Task: estimate the r²SCAN result for the (100) surface of double perovskite Ba2YSbO6 (Fm-3m) (ending in O over 2 Ba and, on the other side, ending in YSbO4 over O).
Answer: avg. surface energy γ_s 1.16 J m⁻², energy of filled surface states above the top of the valence band 0.42 eV, offset of the empty surface band minimum below the bulk CBM 1.80 eV and average tensile surface stress (τ_11 + τ_22)/2 1.9 N/m

Q: What does HSE06 give for a native C interstitial in 15R-SiC (R3m)?
A: The (+/2+) level relative to the valence band maximum is 0.83 eV, the (+/2+) level's depth below the conduction band minimum is 2.03 eV, the (0/+) level relative to the valence band maximum is 1.58 eV, the (0/+) level's depth below the conduction band minimum is 1.27 eV, the (−/0) level relative to the valence band maximum is 2.56 eV and the (−/0) level's depth below the conduction band minimum is 0.29 eV.

Q: What does DD-RSH-CAM give for F substituting for S in Nb2S9 (P-1) (Wyck. 2i, x/a = 0.4, y/b = 0.09, z/c = 0.21)?
A: The (−/0) level relative to the valence band maximum is 0.86 eV and the (−/0) level's depth below the conduction band minimum is 1.54 eV.

Task: estimate the HSE06 result for the (100) surface of Sr3LaP3 (P213) (ending in half a plane of P over SrLa, from the bulk band edges).
Answer: electron affinity χ 1.9 eV

Task: estimate the HSE06 result for a Nd vacancy in Er3NdS6 (P21/m) (remark: 4f levels left out).
Answer: (3−/−) level relative to the valence band maximum 1.04 eV and (3−/−) level's depth below the conduction band minimum 0.76 eV

Q: What does r²SCAN+rVV10 give for a (001)-oriented surface of Tl2CS3 (C2/c) (S termination above Tl, from the bulk band edges)?
A: The electron affinity χ is 3.1 eV.

Q: What does r²SCAN+rVV10 with HSE06 band edges give for interstitial H in TaAg3S4 (P-43m) (Δμ at the growth limit of lowest defect ΔH_f) (remark: further charges may be stable)?
A: The formation energy at the VBM for charge state +1 is 0.96 eV, the formation energy at the VBM for charge state 0 is 2.46 eV and the formation energy at the VBM for charge state -1 is 3.86 eV.

Q: What does r²SCAN+rVV10 give for hexagonal GaTe (P63/mmc)?
A: The V/N is 30 A^3/atom.
Measurements on GaTe (C2/m) find a volume of 29.94 Å³/atom (diffraction).

Task: estimate the DD-RSH-CAM result for a Se vacancy in ZnCd2MgSe4 (I-4) (remark: further charges may be stable).
Answer: (0/2+) level relative to the valence band maximum 1.66 eV and (0/2+) level's depth below the conduction band minimum 1.19 eV

Q: What does r²SCAN+rVV10 give for a (101)-oriented surface of MgCu2GeTe4 (I-42m) (half a plane of Mg termination above Te)?
A: The calculated band gap energy at the crystal face is 0.36 eV.

Q: What does r²SCAN+rVV10 give for a (001)-oriented surface of PdKPS4 (P42/mnm) (half a plane of K termination above S, from the bulk band edges)?
A: The valence band maximum below the vacuum level is 4.2 eV.

Q: What does r²SCAN+rVV10 give for a (011)-oriented surface of SnAu2BaS4 (C2221) (AuS2 termination above 2 S)?
A: The mean of the two principal surface stresses (tension positive) is 0.9 N/m.

Task: estimate the r²SCAN result for a (10-11)-oriented surface of VSnO2 (R-3m) (Sn termination above O).
Answer: workfunction 3.7 eV

Q: What does r²SCAN+rVV10 with HSE06 band edges give for a S vacancy in In2Bi4S9 (P-3c1) (Wyckoff position 6f (0.28, 0, 0.25), growth conditions most favorable for the defect) (remark: further charges may be stable)?
A: The formation energy with the Fermi level at midgap is 0.42 eV.

Q: What does r²SCAN with HSE06 band edges give for Cl substituting for O in Ag2O3 (Fdd2) (on the 8a site, fractional coordinates 0, 0, 0.09) (remark: further charges may be stable)?
A: The (0/+) level relative to the valence band maximum is 1.68 eV and the (0/+) level's depth below the conduction band minimum is 0.07 eV.

Q: What does HSE06 give for an Al vacancy in ordered In0.25Al0.75As (P-43m)?
A: The ZPL energy for electron capture by the -1 charge state is 1.23 eV, the E_rel (e⁻ capture at q = -1) is 0.18 eV, the average phonon energy for electron capture in charge state -1 is 21 meV, the lower bound on the HR factor for electron capture at charge -1 is 8.7, the classical electron capture barrier for charge state -1 is 1.56 eV and the photoluminescence peak energy for radiative recombination of a conduction-band electron with the defect in charge state -1 is 1.05 eV.

Task: estimate the r²SCAN+rVV10 with HSE06 band edges result for Bi vacancy in Rb3Ac2BiS6 (C2/m) (in the growth that favours it most).
Answer: formation energy with the Fermi level at midgap 1.48 eV

Task: estimate the r²SCAN result for a (100)-oriented surface of ZnRu3V2 (P4/mmm) (V2Zn termination above 3 Ru).
Answer: workfunction 3.9 eV

Task: estimate the r²SCAN+rVV10 result for Sb2Te3 (R-3m).
Answer: area-normalized exfoliation energy 20.1 meV/Å^2, exfoliation energy 64 meV atom⁻¹ and ionization potential of the 2D sheet 5.10 eV

Q: What does r²SCAN with HSE06 band edges give for N substituting for O in cuspidine (Ca4Si2O7F2) (reduced coordinates (0.44, 0.23, 0.62), position 4e) (remark: further charges may be stable)?
A: The number of unpaired spins in charge state 0 is 1 and the number of unpaired spins in charge state -1 is 0.00.

Q: What does r²SCAN give for a configurationally random alloy of (HfxTa1−x)2Si (x = 0.25) (I4/mcm)?
A: The E_form is -0.6 eV/atom.

Task: estimate the r²SCAN with HSE06 band edges result for Al substituting for Ge in β-Ge3N4 (P63/m) (remark: further charges may be stable).
Answer: (−/0) level relative to the valence band maximum 0.95 eV and (−/0) level's depth below the conduction band minimum 2.75 eV

Q: What does HSE06 give for O on Cl's site in NbSe2Cl2 (P-1) (site 2i at 0.16 0.99 0.78) (remark: further charges may be stable)?
A: The (−/0) level relative to the valence band maximum is 1.38 eV and the (−/0) level's depth below the conduction band minimum is 0.49 eV.

Task: estimate the r²SCAN with HSE06 band edges result for a Se-on-B antisite defect in chalcopyrite CuBSe2 (I-42d).
Answer: ZPL energy for electron capture by the 0 charge state 1.29 eV, E_rel (e⁻ capture at q = 0) 0.15 eV, average phonon energy for electron capture in charge state 0 25 meV, classical electron capture barrier for charge state 0 2.12 eV, photoluminescence peak energy for radiative recombination of a conduction-band electron with the defect in charge state 0 1.14 eV and 300 K emission peak width (FWHM) for capture of a CBM electron by the 0 charge state 0.22 eV